First-principles data

We ran DFT-r2SCAN on GeN (Pnnm) and found that its ρ_calc is 4.929 g cm⁻³, its average distance from each atom to its closest neighbor is 1.842 Å, its cell parameter a is 4.946 Å, its b-axis length is 7.706 Å, its unit-cell edge length c is 3.063 Å and its ⟨dNN⟩ (Ge site, 4-fold coordination) is 2.002 Å.
We ran DFT-r2SCAN on indium gallium antimonide (In3GaSb4) (P-4m2, No. 115) and found that its ρ_calc is 5.565 g cm⁻³, its average distance from each atom to its closest neighbor is 2.780 Å, its cell parameter a is 4.561 Å, its unit-cell edge length c is 12.93 Å and its ⟨dNN⟩ (Sb site, 4-fold coordination) is 2.796 Å.
We ran DFT-r2SCAN on Ca2Pd2Zn (Immm) and found that its ρ_calc is 5.610 g cm⁻³, its average distance from each atom to its closest neighbor is 2.751 Å, its cell parameter a is 4.237 Å, its b-axis length is 5.732 Å, its unit-cell edge length c is 8.736 Å and its ⟨dNN⟩ (Zn site, 4-fold coordination) is 2.574 Å.
When Ti3VC2Sn2 (P3m1) is calculated with DFT-r2SCAN, the ρ_calc is 6.522 g cm⁻³, the average distance from each atom to its closest neighbor is 2.308 Å, the cell parameter a is 3.156 Å, the unit-cell edge length c is 13.46 Å and the Sn-site bond distance averaged over the first neighbor shell is 3.003 Å.
When PbZn4SeTe4 (I4/mmm) is calculated with DFT-r2SCAN, the ρ_calc is 7.089 g cm⁻³, the average distance from each atom to its closest neighbor is 2.828 Å, the cell parameter a is 4.136 Å, the unit-cell edge length c is 28.98 Å and the ⟨dNN⟩ (Zn site, 6-fold coordination) is 2.902 Å.
When intermetallic Ta3NbPd4 (I4/mmm, No. 139) is calculated with DFT-r2SCAN, the ρ_calc is 13.72 g cm⁻³, the average distance from each atom to its closest neighbor is 2.796 Å, the cell parameter a is 5.593 Å, the unit-cell edge length c is 8.213 Å, the average distance between Nb and its 12 nearest neighbours is 2.833 Å and the average distance between Ta and its 12 nearest neighbours is 2.833 Å.
In experiments on HfGeS (P4/nmm), the density is 9.09 g/cm³ (tetragonal, X-ray density) and a = 3.61, c = 7.94 Å (diffraction). We ran DFT-r2SCAN on HfGeS (P4/nmm) and found that its ρ_calc is 9.023 g cm⁻³, its average distance from each atom to its closest neighbor is 2.649 Å, its cell parameter a is 3.617 Å, its unit-cell edge length c is 7.965 Å and its ⟨dNN⟩ (Ge site, 4-fold coordination) is 2.558 Å.
We ran DFT-PBEsol on PdRhCo3 (Cmmm) and found that its ρ_calc is 10.67 g cm⁻³, its average distance from each atom to its closest neighbor is 2.486 Å, its cell parameter a is 3.690 Å, its b-axis length is 17.54 Å, its unit-cell edge length c is 3.713 Å and its average distance between Rh and its 12 nearest neighbours is 2.647 Å.
We ran DFT-r2SCAN on intermetallic TaVPd2 (P4mm, No. 99) and found that its ρ_calc is 12.09 g cm⁻³, its average distance from each atom to its closest neighbor is 2.634 Å, its average distance between Ta and its 14 nearest neighbours is 2.903 Å and its average distance between V and its 14 nearest neighbours is 2.873 Å.
We ran DFT-r2SCAN on intermetallic ZnYAl4 (P-3m1, No. 164) and found that its ρ_calc is 3.888 g cm⁻³, its average distance from each atom to its closest neighbor is 2.771 Å, its cell parameter a is 5.551 Å, its unit-cell edge length c is 8.394 Å and its ⟨dNN⟩ (Zn site, 16-fold coordination) is 3.173 Å.
When La2O2S (hexagonal, P-3m1) is measured, the density is 5.81 g/cm³. When La2O2S (Pnnm) is calculated with DFT-r2SCAN, the ρ_calc is 5.707 g cm⁻³, the average distance from each atom to its closest neighbor is 2.514 Å, the cell parameter a is 3.983 Å, the b-axis length is 12.58 Å, the unit-cell edge length c is 3.972 Å and the ⟨dNN⟩ (La site, 4-fold coordination) is 2.356 Å.
When PbB2Se3S (C2, No. 5) is calculated with DFT-r2SCAN, the ρ_calc is 5.457 g cm⁻³, the average distance from each atom to its closest neighbor is 2.159 Å, the cell parameter a is 5.423 Å, the b-axis length is 10.53 Å, the unit-cell edge length c is 5.912 Å and the lattice angle β of the conventional cell is 116.2 °.
We ran DFT-r2SCAN on ZrHf2GeO8 (C222, No. 21) and found that its ρ_calc is 6.828 g cm⁻³, its average distance from each atom to its closest neighbor is 1.974 Å, its cell parameter a is 5.528 Å, its b-axis length is 10.30 Å, its unit-cell edge length c is 5.544 Å and its ⟨dNN⟩ (Zr site, 6-fold coordination) is 2.087 Å.
When TiPtS2Se2 (C2/m) is calculated with r2SCAN+rVV10, the ρ_calc is 6.098 g cm⁻³, the average distance from each atom to its closest neighbor is 2.453 Å, the cell parameter a is 13.32 Å, the b-axis length is 3.543 Å, the unit-cell edge length c is 5.970 Å and the lattice angle β of the conventional cell is 116.0 °.
We ran DFT-PBEsol on Ba2SrSeO6 (Fm-3m) and found that its ρ_calc is 6.142 g cm⁻³, its average distance from each atom to its closest neighbor is 2.101 Å, its cell parameter a is 8.344 Å and its ⟨dNN⟩ (Se site, 6-fold coordination) is 1.819 Å.
We ran DFT-PBEsol on Ba3SrSn8 (Pmn21) and found that its ρ_calc is 6.003 g cm⁻³, its average distance from each atom to its closest neighbor is 3.134 Å, its cell parameter a is 7.162 Å, its b-axis length is 9.406 Å, its unit-cell edge length c is 11.90 Å and its average distance between Ba and its 9 nearest neighbours is 3.607 Å.